First-principles data

monoclinic B2S3 [P21/c]
functional: optB88-vdW
length of lattice vector a: 3.958 Å
unit-cell parameter b: 10.771 Å
unit-cell parameter c: 18.702 Å
lattice angle β: 97.84 degrees

Cs2AgBiCl6 double perovskite [Fm-3m]
functional: LAK
length of lattice vector a: 10.908 Å
expt.: a = 10.777 Å (double perovskite)

K2EuSiSe5 [P2_1/c]
functional: revPBE+D3
length of lattice vector a: 11.585 Å
unit-cell parameter b: 9.672 Å
unit-cell parameter c: 8.733 Å
lattice angle β: 91.15 degrees

NbI5 [P-1]
functional: PBEsol
length of lattice vector a: 6.996 Å
unit-cell parameter b: 7.526 Å
unit-cell parameter c: 10.197 Å
α: 108.95 degrees
lattice angle β: 90.92 degrees
γ: 116.41 degrees
expt.: a = 7.591, b = 10.322, c = 6.977 Å (X-ray diffraction, on the paper's own axes)